First-principles data

At the LDA level, Mg2ZnO3 (I4/mmm) (+1% biaxial strain in the (100) plane) shows a calculated bandgap energy of 2.16 eV.
At the HSE level, URuSb2 (P4/nmm) shows a calculated bandgap energy of 0.00 eV.
At the PET-OMat-S (machine-learned potential) level, Sn6AuAg2Ni3Pd3 (R3) shows a volume of 18.6 Å³/atom.
At the r²SCAN level, ScIn2N3 (P3m1) shows an electron effective mass m* of 0.17 mₑ.
According to PBEsol+SOC, RhFeBaO6 (P312) (external pressure of 3 GPa) (remark: doubtful) has a magnetization M of 0.12 μB per atom.
At the GGA-PBEsol level, Ca2TeF2 (P-3m1) ((11-20)-plane biaxial strain: -0.5%) shows a volume of 20.2 Å³/atom.
According to vdW-DF-cx, Pd2LaMg (R-3m) has a density of states N(E) averaged over approximately EF ± 0.2 eV of 0.465 states/eV per atom and a mean carrier speed at the Fermi energy of 5.171 10⁵ m/s.
At the HSE level, tantalum(IV) oxide (TaO2) (P21/c) shows a calculated bandgap energy of 0.92 eV. In the lab, TaO2 (P42/mnm) shows a band gap of 0.3 eV (film, spectroscopic ellipsometry).
According to r²SCAN, AlGa5As4Sb2 (P3m1) ((0001)-plane biaxial strain: -1.2%) has a perpendicular strain ε⊥ along the (0001) normal of 0.429 %.
According to GGA-PBEsol, Ni2RhIr5Zr8 (Cm) has a volume of 17.5 Å³/atom.
At the GGA-PBEsol level, Sn2Hg2AsSb3 (C2) shows an E_form of 0.04 eV per atom.
According to BEEF-vdW, AlAgMg2Te4 (I-42m) has a hole eff. mass (directional harmonic avg.) of 0.434 mₑ, a Hill-averaged shear modulus GH of 13.40 GPa, a Hill-averaged Young's modulus of 35.73 GPa, a c11 of 47.31 GPa and a c12 of 29.65 GPa.
According to r²SCAN, Mg5NbO6 (C2/m) has an isotropic Poisson ratio (VRH) of 0.336, an aggregate compressional wave velocity VP of 7.663 km/s, a polycrystalline transverse sound velocity of 3.806 km/s and an elastic Debye temperature θD of 595.5 K.
At the HSE06+D3 level, C3F5AuClN (P21/m) shows a calculated bandgap energy of 4.50 eV.
At the GGA-PBEsol level, Zr2N2Te (Immm) (remark: doubtful: the gap is so narrow that the bands may be inverted) shows a hole eff. mass (directional harmonic avg.) of 0.660 mₑ.
At the r²SCAN level, Co4PtNi (P-6m2) shows a polycrystalline transverse sound velocity of 3.107 km/s and an elastic Debye temperature θD of 454.1 K.
At the HSE12 level, Ge2Bi2S5 (Cm) shows a calculated bandgap energy of 1.15 eV.
At the r²SCAN level, TaNbW6 (P4/mmm) (+3% biaxial strain in the (001) plane, other dimensions held) shows a total energy per atom referenced to zero strain of 57.24 meV per atom and a mean in-plane normal stress in the tension-positive convention of 17.75 GPa.
According to r²SCAN, Co2Pd3RuSi3 (Amm2) has a D_calc of 8.706 g/cm3, a mean nearest-neighbor separation of 2.385 Å, an a of 3.623 Å, a b-axis length of 10.43 Å, a c of 6.283 Å and a ⟨d⟩ from the Co site to its 12 NNs of 2.619 Å.
At the PET-OMat-S (machine-learned potential) level, Ga3CoTi4 (P4/mmm) shows a Hill-averaged shear modulus GH of 49.14 GPa, a Hill-averaged Young's modulus of 129.7 GPa, a c11 of 173.9 GPa, a c12 of 76.30 GPa, a c13 of 102.9 GPa and a c33 of 168.6 GPa.
According to PBEsol+U+D3(BJ), ULi4Cs2O6 (P-3m1) has a volume of 13.9 Å³/atom.
According to WC, AgCoTi4 (P4/mmm) has a density of states N(E) averaged over approximately EF ± 0.2 eV of 0.661 states/eV per atom, a spin polarisation in the vicinity of the Fermi level of -0.34 %, a largest on-site spin moment of 0.467 Bohr magnetons, a MCA energy (positive for easy-axis anisotropy) of -0.001 meV per atom, a magneto-crystalline anisotropy energy (MAE) per volume (positive values favour an easy axis) of -0.007 MJ/m³ and an orbital magnetic moment μL of the most magnetic species of 0.019 Bohr magnetons.
According to GGA-PBEsol, AlCdPS (R3m) has a lowest ω_opt(Γ) (< 0 if imaginary) of 66.70 cm⁻¹, a relative permittivity εr (electronic contribution, averaged over directions) of 7.226 and a long-wavelength index of refraction (isotropic average) of 2.688.
At the HISS level, In4MgLiSr6 (C2/m) ([100] axis strained uniaxially by -1.5%) shows a calculated bandgap energy of 0.00 eV.